DFT results

When MgCoRh2N (P4/mmm) is calculated with r2SCAN, the unscreened free-electron (Drude) plasma energy is 3.08 eV, the lowest plasmon energy ħω_pl is 13.51 eV, the quasi-static Q_LSPR (−ε_1/ε_2) at 633 nm is 0.47, the solar absorptivity of the opaque material is 40 %, the T_lum (film thickness 10 nm) is 30 % and the ⟨ε_2^inter⟩ (800–2500 nm) is 41.
When MgAg3ZnAl (Cmcm) is calculated with r2SCAN, the unscreened free-electron (Drude) plasma energy is 7.68 eV, the minimum principal-axis bare plasma energy ħω_p,min is 7.54 eV, the lowest plasmon energy ħω_pl is 9.87 eV, the quasi-static Q_LSPR (−ε_1/ε_2) at 633 nm is 0.87, the solar absorptivity of the opaque material is 24 % and the T_lum (film thickness 10 nm) is 22 %.
We ran r2SCAN+rVV10 on AuSb₂Te (R3̄m) and found that its unscreened free-electron (Drude) plasma energy is 8.94 eV, its minimum principal-axis bare plasma energy ħω_p,min is 8.49 eV, its lowest plasmon energy ħω_pl is 16.08 eV, its quasi-static Q_LSPR (−ε_1/ε_2) at 633 nm is 2.6, its solar absorptivity of the opaque material is 12 % and its T_lum (film thickness 10 nm) is 20 %.
We ran r2SCAN on Ti₂RhIr₅ (Amm2) and found that its unscreened free-electron (Drude) plasma energy is 4.59 eV, its minimum principal-axis bare plasma energy ħω_p,min is 4.47 eV, its solar absorptivity of the opaque material is 38 %, its T_lum (film thickness 10 nm) is 10 %, its width of the hyperbolic frequency range is 0.00 eV and its ⟨ε_2^inter⟩ (800–2500 nm) is 40.
When ZrTaFeRu (P4mm) is calculated with r2SCAN, the unscreened free-electron (Drude) plasma energy is 4.21 eV, the lowest plasmon energy ħω_pl is 20.63 eV, the solar absorptivity of the opaque material is 43 %, the T_lum (film thickness 10 nm) is 18 %, the width of the hyperbolic frequency range is 0.00 eV and the ⟨ε_2^inter⟩ (800–2500 nm) is 31.
We ran r2SCAN on Sr₂InGa (P4/mmm) and found that its unscreened free-electron (Drude) plasma energy is 1.90 eV, its lowest plasmon energy ħω_pl is 10.25 eV, its quasi-static Q_LSPR (−ε_1/ε_2) at 633 nm is 0.69, its solar absorptivity of the opaque material is 33 %, its T_lum (film thickness 10 nm) is 35 % and its width of the hyperbolic frequency range is 0.00 eV.
We ran r2SCAN on Pd₂Ga₃ (P3̄m1) and found that its unscreened free-electron (Drude) plasma energy is 5.53 eV, its minimum principal-axis bare plasma energy ħω_p,min is 4.57 eV, its lowest plasmon energy ħω_pl is 13.92 eV, its solar absorptivity of the opaque material is 41 %, its T_lum (film thickness 10 nm) is 20 % and its width of the hyperbolic frequency range is 0.00 eV.
We ran r2SCAN on Ca2NiCu3Ga4 (P-4m2) and found that its unscreened free-electron (Drude) plasma energy is 5.73 eV, its minimum principal-axis bare plasma energy ħω_p,min is 4.22 eV, its lowest plasmon energy ħω_pl is 13.29 eV, its quasi-static Q_LSPR (−ε_1/ε_2) at 633 nm is 0.89, its solar absorptivity of the opaque material is 27 % and its T_lum (film thickness 10 nm) is 31 %.
When PtSi (Cmcm) is calculated with r2SCAN, the unscreened free-electron (Drude) plasma energy is 4.29 eV, the minimum principal-axis bare plasma energy ħω_p,min is 3.72 eV, the lowest plasmon energy ħω_pl is 21.16 eV, the solar absorptivity of the opaque material is 49 %, the T_lum (film thickness 10 nm) is 33 % and the width of the hyperbolic frequency range is 0.00 eV. When PtSi (Pnma) is measured, the plasma energy is 3.69 eV (film, IR ellipsometry).
When Ca2Al3Si4 (Cmc21) is calculated with r2SCAN, the unscreened free-electron (Drude) plasma energy is 3.85 eV, the minimum principal-axis bare plasma energy ħω_p,min is 2.52 eV, the lowest plasmon energy ħω_pl is 15.11 eV, the quasi-static Q_LSPR (−ε_1/ε_2) at 633 nm is 0.18, the solar absorptivity of the opaque material is 34 % and the T_lum (film thickness 10 nm) is 13 %.
When Fe₅Cu (Cmmm) is calculated with r2SCAN, the unscreened free-electron (Drude) plasma energy is 6.02 eV, the minimum principal-axis bare plasma energy ħω_p,min is 5.88 eV, the lowest plasmon energy ħω_pl is 15.41 eV, the quasi-static Q_LSPR (−ε_1/ε_2) at 633 nm is 0.21, the solar absorptivity of the opaque material is 36 % and the T_lum (film thickness 10 nm) is 27 %.
When InNb₆Te₃Se₅ (P6̄) is calculated with r2SCAN, the unscreened free-electron (Drude) plasma energy is 1.93 eV, the minimum principal-axis bare plasma energy ħω_p,min is 0.64 eV, the lowest plasmon energy ħω_pl is 0.67 eV, the interband absorption onset energy is 0.64 eV, the transparency bandwidth above the plasmon resonance is 0.00 eV and the solar absorptivity of the opaque material is 56 %.
When AgZn₈Ga₂ (C2/m) is calculated with r2SCAN, the unscreened free-electron (Drude) plasma energy is 7.84 eV, the minimum principal-axis bare plasma energy ħω_p,min is 5.91 eV, the lowest plasmon energy ħω_pl is 12.58 eV, the quasi-static Q_LSPR (−ε_1/ε_2) at 633 nm is 1.3, the solar absorptivity of the opaque material is 17 % and the T_lum (film thickness 10 nm) is 14 %.
We ran r2SCAN on La₂Pd₄InSi₃ (P4̄m2) and found that its unscreened free-electron (Drude) plasma energy is 4.34 eV, its minimum principal-axis bare plasma energy ħω_p,min is 3.21 eV, its lowest plasmon energy ħω_pl is 13.50 eV, its quasi-static Q_LSPR (−ε_1/ε_2) at 633 nm is 0.20, its solar absorptivity of the opaque material is 40 % and its T_lum (film thickness 10 nm) is 35 %.
We ran r2SCAN on ZrNi15Si4 (P4/mmm) and found that its unscreened free-electron (Drude) plasma energy is 1.91 eV, its minimum principal-axis bare plasma energy ħω_p,min is 1.28 eV, its lowest plasmon energy ħω_pl is 19.05 eV, its quasi-static Q_LSPR (−ε_1/ε_2) at 633 nm is 0.32, its solar absorptivity of the opaque material is 37 % and its T_lum (film thickness 10 nm) is 18 %.
We ran r2SCAN on SrAgIn₅ (P4/mmm) and found that its unscreened free-electron (Drude) plasma energy is 6.17 eV, its minimum principal-axis bare plasma energy ħω_p,min is 5.29 eV, its lowest plasmon energy ħω_pl is 11.29 eV, its quasi-static Q_LSPR (−ε_1/ε_2) at 633 nm is 1.1, its solar absorptivity of the opaque material is 23 % and its T_lum (film thickness 10 nm) is 22 %.